Computed values

Crystal  Space group  Case  Theory  Remark  Calculated direct gap E$_{g}$,dir [eV]  expt.
Hf2GeSiO8  Cmm2  -  PBE0@PBE  -  5.435  -
β-Ge$_{3}$N$_{4}$  P6$_{3}$/m  -  PBE0@PBE  -  4.369  -
defect chalcopyrite HgGa$_{2}$S$_{4}$  -  -  DFT-LDA  -  1.746  smallest direct gap 2.84 eV
Si6C5Ge  P31m  -  r2SCAN meta-GGA  -  1.864  -
Zn$_{6}$S$_{5}$Se  P3m1  -  DFT-LDA  -  1.494  -
RbKTe$_{3}$  Cmc2$_{1}$  -  HSE06@PBE  -  1.183  -
Ge2Sb2S5  Cm  -  r2SCAN meta-GGA  -  0.620  -
SiGe  P-6m2  -  GW (G0W0 from PBE)  -  0.968  -
ZrGePbO$_{6}$  P2  -  GGA-PBE  -  2.287  -
CsRbSn2Br6  P4/mmm  -  HSE06@PBE  -  1.053  -
Zn$_{2}$SSe  P$\bar{4}$m2  -  B3LYP  -  3.175  -
gray selenium (Se)  -  ε = +3% along [11$\bar{2}$0], all other strain components zero  PBE+D3(BJ)  -  0.550  unstrained Se (P3221): smallest direct gap 1.95 eV (at an unstated temperature)
Cs$_{4}$BiTaCl$_{12}$  R$\bar{3}$m  under biaxial strain of +0.5% in the (0001) plane  PBE0@PBE  -  3.109  -
K$_{2}$MgGeO$_{4}$  F$\bar{4}$3m  -  GGA-PBEsol  -  2.384  -
cubic LaAlO$_{3}$  Pm$\bar{3}$m  under biaxial strain of +0.8% in the (001) plane  GW (G0W0 from PBE)  -  4.871  unstrained LaAlO3 (R-3c): band gap 5.6 eV (single crystal, optical measurement)
lonsdaleite Si  -  -  GFN1-xTB (tight binding)  -  0.865  Si (Fd-3m): smallest direct gap 3.48 eV
WSe3  P4/mbm  -  GFN1-xTB (tight binding)  doubtful: it relaxed to a cell whose proportions differ from the given one's by over 8%  0.864  -
MoS2  -  sheet  PBE0@PBE  -  2.990  -
Ga$_{3}$ScO$_{6}$  Cm  -3.6% biaxial strain parallel to (001), zero out-of-plane strain  GGA-PBE  -  2.966  -
Ga$_{2}$TeSe  -  nanosheet  HSE06 hybrid DFT  -  2.502  -
AlBNAs  R3m  -0.75% biaxial strain in the (10-10) plane  HSE06@PBE  -  1.424  -
ZrSi$_{5}$N$_{8}$  I$\bar{4}$  -  GGA-PBE  -  3.420  -
Cs$_{2}$CdPbBr$_{6}$  P4/mmm  under biaxial strain of +3% in the (100) plane  r2SCAN meta-GGA  -  2.410  -
ScGaN$_{2}$  R$\bar{3}$m  cell parameters taken from ScAlN$_{2}$  HSEsol  -  2.283  -